Calculated properties

| compound | space group | system | functional | remark | result | observed |
|---|---|---|---|---|---|---|
| WTiSiC3 | P3m1 | - | r2SCAN+SOC | - | average DOS within approximately ±0.2 eV of the Fermi level 0.360 states/eV per atom | - |
| Ti2Rh | Fd-3m | - | r²SCAN | - | ΔE_f -0.01 eV per atom | - |
| YLuV2O8 | I-4 | same cell size and shape as LuInV2O8 | DD-RSH-CAM | - | calculated minimum direct band gap 5.481 eV | - |
| HfRuIrSi2 | I-4m2 | - | LDA | - | ΔE_f -0.83 eV per atom | - |
| BaAu2Si2 | I4/mmm | - | r²SCAN | - | average DOS within approximately ±0.2 eV of the Fermi level 0.355 states/eV per atom | - |
| BaLi4As2 | R-3m | - | LDA | - | ΔE_f -0.90 eV per atom | - |
| Ge3SiO8 | Immm | - | HSE06 | - | calculated E_gap 4.47 eV | - |
| half-Heusler CdCuSb | - | - | LDA (VWN) | - | calculated E_gap 0.00 eV | - |
| zinc sulfide (ZnS) | P3m1 | ε_biax = +2.4% in the (0001) plane | Stillinger-Weber (force field) | - | average volume per atom 20.2 Å3/atom | unstrained ZnS (16-layer polytype, P63mc): volume 19.78 Å³/atom (diffraction) |
| InGaSb2Se2 | Pm | - | r2SCAN+D3(BJ) | - | average volume per atom 31.3 Å3/atom | - |
| Y2ZrN3 | P-3m1 | at 12 GPa | HSE06 | - | calculated E_gap 0.00 eV | - |
| Sr2ZnCd3Ge2Si2 | C2 | - | PET-OMat-S (machine-learned potential) | - | average volume per atom 23.0 Å3/atom | - |
| NiZnAl | P42/mmc | - | r²SCAN | - | ρ(300 K) 6.1 μΩ-cm | - |
| Ba3Mg3Sb2AsH3 | R3 | - | r2SCAN+D3(BJ) | doubtful: it includes the strain energy of another functional's geometry | formation energy referenced to the P3m1 phases of BaMgAsH and BaMgSbH 2.275 meV/atom | - |
| NdCu2Ge2 | I4/mmm | - | MACE-MPA-0 (machine-learned potential) | without LO-TO splitting | maximum zone-center phonon frequency (no LO-TO splitting) 220 cm⁻¹ | - |
| In4PNSb2 | Amm2 | - | GGA-PBEsol | - | bulk modulus B_0 57 GPa | - |